Calculated properties

Compound  Space group  Case  Method  Remark  Result  expt.
Ti2ZnB2  Cmmm  -  DFT-r2SCAN  -  r2SCAN plasma frequency 3.68 eV; electrical resistivity of a square nanowire 8 nm wide at 300 K (r2SCAN) 26.0 micro-ohm cm; phonon contribution to the resistivity at 77 K (Ziman formula, r2SCAN meta-GGA) 0.97 micro-ohm cm; τ<sub>Drude</sub> (300 K, r2SCAN) 24.5 fs; relative temperature coefficient of the electron-phonon resistivity, d(ln ρ)/dT, at 300 K 0.473 % per K; resistivity anisotropy ρ<sub>max</sub>/ρ<sub>min</sub> (r2SCAN) 1.55  -
monoclinic Cd1 Mg1 O4 Zn2  Pc  temperature: 300  DFT-r2SCAN  -  r2SCAN Boltzmann-transport lattice thermal conductivity κ<sub>l</sub> along the best-conducting direction at 300 K 12.70 W/mK; mean κ<sub>lat</sub> at 300 K with no phonon–isotope scattering (r2SCAN phonon BTE) 11.32 W/mK; relative weight of four-phonon processes in the scattering of heat-conducting phonons at 300 K (r2SCAN Boltzmann transport) 8.4 %; phonon mean free path at 50% cumulative lattice thermal conductivity at 300 K (BTE, r2SCAN) 107.3 nm; κ<sub>ph</sub>,a (300 K, r2SCAN BTE) 10.81 W/mK; κ<sub>lat</sub>,b (300 K, BTE, r2SCAN) 9.23 W/mK  -
orthorhombic Ba1 O3 Zn2  Cmc2<sub>1</sub>  -  r2SCAN+rVV10  -  E<sub>form</sub> -2.09 eV/atom  -
SiS2  P21/c  -  strained cells' levels (r2SCAN, without spin-orbit coupling)  -  hole deformation potential 0.8 eV  -
tetragonal F1 Nd1 Te1  P4/nmm  -  DFT-r2SCAN  -  ε<sub>∞</sub> (r2SCAN) 7.96  -
ZnAlAsSe  Pmn21  temperature: 300  DFT-r2SCAN  -  c-axis κ<sub>lat</sub> at 300 K from first-principles Boltzmann transport (r²SCAN) 14.88 W/mK  -
monoclinic Al7 N8 Sc1  Cm  -  DFT-r2SCAN  -  E<sub>form</sub> -1.61 eV/atom  -
trigonal Au1 Ga3 Y2  P3m1  -  DFT-PBEsol  -  magnetization M 0.00 μB/atom  -
monoclinic Ca2 O8 W3  Cm  -  strained cells' levels (r2SCAN, without spin-orbit coupling)  -  hole deformation potential 1.6 eV  -
orthorhombic Al4 Se3  Pnnm  -  DFT-HSE06  -  computed E<sub>g</sub> (direct) 0.66 eV  -
K2SiAs2  Ibam  -  DFT-r2SCAN  -  compression modulus 24 GPa  -
tetragonal Mo1 N1 Ta1(001) surface  P4/nmm  -  DFT-r2SCAN  -  specific surface energy 1.43 J m⁻²  -
orthorhombic calcium magnesium dioxide  Pmmn  -  DFT-r2SCAN  -  compression modulus 136 GPa  -
monoclinic Cu1 Nb1 Te2  P2<sub>1</sub>/m  -  r2SCAN+rVV10  -  plasma frequency for light polarized along a 1.92 eV; plasma frequency ω<sub>p</sub> along b 2.02 eV; ħω_p,c 1.80 eV; largest plasma energy ħω_p along any direction 2.46 eV  -
orthorhombic Hf2 In1 Nb1  Cmcm  spin-orbit: if heavy  the Boltzmann equation for a metal (on r2SCAN's electron-phonon coupling, with PBEsol's spin-orbit correction)  -  phonon-limited electrical resistivity at 300 K 91.21 micro-ohm cm; phonon-limited resistivity at 300 K along the most conductive direction (r2SCAN, with any spin-orbit correction) 81.45 micro-ohm cm; maximum-to-minimum directional resistivity ratio from r2SCAN with any spin-orbit coupling correction 1.29; r2SCAN electron mean free path at 300 K, including any spin-orbit correction 2.3 nm; τ<sub>Drude</sub> (300 K, r2SCAN, SOC-corrected where applicable) 7.2 fs; ρ(300 K) for 8 nm × 8 nm wire (r2SCAN, SOC-corrected where applicable) 96.2 micro-ohm cm  -
orthorhombic O6 Sc2 Se1  P2<sub>1</sub>2<sub>1</sub>2<sub>1</sub>  -  DFT-r2SCAN  -  volume per atom 11.1 Å3/atom  -
SrZnCl4  I41/a  -  r2SCAN+rVV10  -  magnetization M 0.00 μB/atom  -
monoclinic dysprosium sesquioxide  -  -  r2SCAN0  -  E<sub>form</sub> -3.92 eV/atom  Dy2O3 (Ia-3): formation enthalpy -3.8619 eV/atom (298 K)
orthorhombic Ga1 In1 Te1(017) surface  Imma  -  DFT-r2SCAN  perhaps lowered by a distortion  specific surface energy 0.27 J m⁻²  -
monoclinic Al2 O7 Si2  C2/c  -  a learned potential, at 300 K with vibrations, on a structure that the potential relaxed and DFT didn't  -  volume at 300 K from a machine-learned potential including vibrational effects 10.47 Å3/atom  -
rhombohedral Bi1 Br1 Sb1 Se1  R-3m  -  r2SCAN+rVV10  -  E<sub>form</sub> -0.45 eV/atom  -
monoclinic chromium(III) vanadate  C2/m  -  r2SCAN+U  -  volume per atom 11.4 Å3/atom  CrVO4 (Cmcm): volume 11.38 Å³/atom (diffraction)
CrZrSbO6  P42nm  -  r2SCAN+U  -  E<sub>form</sub> -2.57 eV/atom  -
SnW2O8  P2/c  -  derived from AMSET without the carriers' screening of phonons (r2SCAN's bands fitted to HSE06's, with spin-orbit coupling), and from the phonons' Boltzmann equation (r2SCAN)  -  maximum n-type thermoelectric figure of merit at 900 K (κ<sub>L</sub> scaled from 300 K) 0.056  -